Simulation summary

When Nb6PtV (I4/mmm) is calculated with r2SCAN meta-GGA, the unit-cell edge length a is 4.596 Å, the c-axis length is 12.92 Å, the volumetric mass density is 9.775 g/cm^3, the mean nearest-neighbour distance is 2.787 Å and the closest atom–atom distance is 2.783 Å.
We ran r2SCAN meta-GGA on ordered Sn0.2Ge0.8S0.4Te0.6 (Cm) and found that its unit-cell edge length a is 7.748 Å, its unit-cell edge length b is 4.096 Å and its c-axis length is 16.61 Å.
We ran r2SCAN meta-GGA on Bi replacing Zr (Bi_Zr) (8-fold site) in D88 Si3Zr5 (5% Bi) and found that its unit-cell edge length a is 8.032 Å, its c-axis length is 5.592 Å, its mean distance between the dopant and its 8 nearest neighbours is 2.923 Å and its relative change in volume per atom is 1.279 %.
We ran r2SCAN meta-GGA on Cd substituting for Sb in Ca4InSb (P4/mmm) (1 in 4) and found that its unit-cell edge length a is 5.378 Å, its c-axis length is 7.490 Å, its mean distance between the dopant and its 8 nearest neighbours is 3.304 Å and its relative change in volume per atom is 0.792 %.
When GdNaSe2 (R-3m) is measured, a = 4.166, c = 20.82 Å (NaFeO2 type). When GdNaSe2 (R-3m) is calculated with DFT (PBEsol), the unit-cell edge length a is 4.132 Å, the c-axis length is 20.62 Å, the volumetric mass density is 5.527 g/cm^3, the mean nearest-neighbour distance is 2.905 Å and the closest atom–atom distance is 2.869 Å.
We ran r²SCAN+D3(BJ) on La replacing Hf (La_Hf) in 1T-hafnium ditelluride (1 in 9) and found that its unit-cell edge length a is 4.043 Å, its c-axis length is 6.709 Å, its mean distance between the dopant and its 6 nearest neighbours is 3.113 Å and its relative change in volume per atom is 3.297 %.
When In substituting for Al in K2H2AlOF5 (Cmcm) (1 in 4) is calculated with HSE06 hybrid DFT, the unit-cell edge length a is 9.860 Å, the unit-cell edge length b is 8.126 Å, the c-axis length is 7.684 Å, the mean distance between the dopant and its 6 nearest neighbours is 2.071 Å and the relative change in volume per atom is 5.760 %.
When Fe3MnNi2 (P4mm) is calculated with DFT (PBEsol), the unit-cell edge length a is 2.821 Å and the c-axis length is 8.538 Å.
When Mn replacing Mg (Mn_Mg) in Ag3Mg3Pd2 (P-62m) (1 in 9) is calculated with r2SCAN meta-GGA, the unit-cell edge length a is 7.277 Å, the c-axis length is 2.981 Å, the mean distance between the dopant and its 12 nearest neighbours is 2.868 Å and the relative change in volume per atom is -0.507 %.
We ran r2SCAN meta-GGA on Mo replacing Ta (Mo_Ta) in C14 Co2Ta (1 in 12) and found that its unit-cell edge length a is 4.777 Å, its c-axis length is 7.774 Å, its mean distance between the dopant and its 16 nearest neighbours is 2.812 Å and its relative change in volume per atom is -0.183 %.
We ran r2SCAN meta-GGA on Zn substituting for In (site 2 of 3) in Ag3CuIn4Te8 (P-4) (1 in 8) and found that its unit-cell edge length a is 6.372 Å, its c-axis length is 12.82 Å, its mean distance between the dopant and its 4 nearest neighbours is 2.661 Å and its relative change in volume per atom is -1.789 %.
We ran r2SCAN meta-GGA on ordered NbAs0.25P0.75 (Cm) and found that its unit-cell edge length a is 15.32 Å, its unit-cell edge length b is 3.376 Å and its c-axis length is 12.02 Å.
When ordered In0.25Al0.75P0.5Sb0.5 (R3m) is calculated with r2SCAN meta-GGA, the unit-cell edge length a is 4.198 Å and the c-axis length is 41.06 Å.
When Co replacing Pd (Co_Pd) (12-fold site) in AsHgPd5 (P4/mmm) (1 in 20) is calculated with r2SCAN meta-GGA, the unit-cell edge length a is 4.026 Å, the c-axis length is 7.015 Å, the mean distance between the dopant and its 12 nearest neighbours is 2.839 Å and the relative change in volume per atom is -0.382 %.
We ran r2SCAN meta-GGA on Bi substituting for Si in Ba2CuSi2O7 (P-421m) (1 in 8) and found that its unit-cell edge length a is 8.377 Å, its c-axis length is 5.364 Å, its mean distance between the dopant and its 4 nearest neighbours is 2.097 Å and its relative change in volume per atom is 2.712 %.
Experiment gives LuPtSb (F-43m) a = 6.468 Å (powder XRD). When half-Heusler LuPtSb (F-43m) is calculated with DFT (PBEsol), the unit-cell edge length a is 6.452 Å, the volumetric mass density is 12.16 g/cm^3, the mean nearest-neighbour distance is 2.794 Å and the closest atom–atom distance is 2.794 Å.